First-principles data

When V₂BN (Cmcm, orthorhombic) is calculated with r2SCAN, the maximum local magnetic moment is 0.51 μ_B, the saturation magnetisation μ_0M_s is 0.00 T, the absolute value of the spin polarization at EF is 0.00 % and the energy advantage of parallel spin alignment over the best alternative arrangement is -5 meV per magnetic atom.
We ran G0W0 with spin-orbit coupling on Hf2TiO6 (P21/c) and found that its theoretical Eg is 5.2 eV.
We ran r2SCAN+rVV10 on Ga₈Sn₃Te₁₇ (gallium tin telluride) (Pm, monoclinic) and found that its shear modulus μ is 13 GPa and its elastic modulus is 32 GPa.
When Cu₆TaNbTe₈ (copper tantalum niobium telluride) (F4̄3m, cubic) (temperature: 900, bands: hse06, doping: 19) is calculated with r2SCAN's bands fitted to HSE06's (with spin-orbit coupling), the band gap (+) or band overlap (−) of the band structure used, in HSE06 with SOC is 1.55 eV.
We ran r2SCAN on Mg₃B₁₇N₁₄ (P6̄m2, hexagonal) and found that its volume per atom is 10 A^3/atom.
When BiO2 (C2/c) is calculated with derived from AMSET without the carriers' screening of phonons (r2SCAN's bands fitted to HSE06's, with spin-orbit coupling), and from the phonons' Boltzmann equation (r2SCAN), the figure of merit zT at 900 K and optimal electron doping, with κl scaled from its 300 K value is 0.22.
When W₂FeB₂ (tungsten iron boride) (Immm, orthorhombic) is calculated with r2SCAN (remark: the magnetic order is undecided), the maximum local magnetic moment is 1.61 μ_B, the saturation magnetisation μ_0M_s is 0.00 T, the absolute value of the spin polarization at EF is 0.00 % and the energy advantage of parallel spin alignment over the best alternative arrangement is -2 meV per magnetic atom.
When Mg₂W₃O₈ (magnesium tungsten oxide) (P6₃mc, hexagonal) (temperature: 300) is calculated with r2SCAN, the lattice thermal conductivity along the most conductive direction at 300 K (BTE, r2SCAN) is 24.05 W/(m K), the lattice contribution to the thermal conductivity at 300 K (directional average, single isotope per element, r2SCAN + BTE) is 20.19 W/(m K), the r2SCAN BTE 4ph share of heat-carrying phonon scattering at T = 300 K is 1.6 %, the Λ at κ_cum/κL = 0.5 (r2SCAN phonon BTE, 300 K) is 103.5 nm, the lattice thermal conductivity along the a axis at 300 K from the Boltzmann transport equation with r2SCAN is 24.05 W/(m K) and the component of the lattice thermal conductivity tensor along b at 300 K (DFT-r2SCAN, BTE) is 24.05 W/(m K).
We ran r2SCAN on the (011̄1) surface plane of wurtsalt ZrZnN₂ (P3m1, trigonal) and found that its surface energy σ is 1.4 J m-2.
We ran r2SCAN+rVV10 on FeSeS (P2₁/c, monoclinic) and found that its bulk modulus K is 144 GPa.
We ran r2SCAN on O3-NaRhO2 (R-3m) and found that its total magnetic moment per atom is 0.0 μB per atom.
We ran rev-vdW-DF2 on α-molybdenum ditelluride and found that its E_f is -0.3 eV atom⁻¹. Experiment gives MoTe2 (P21/m) a formation enthalpy of -84 kJ/mol, or -0.2902 eV/atom (powder, 298.15 K, quoted from O'Hare and Hope).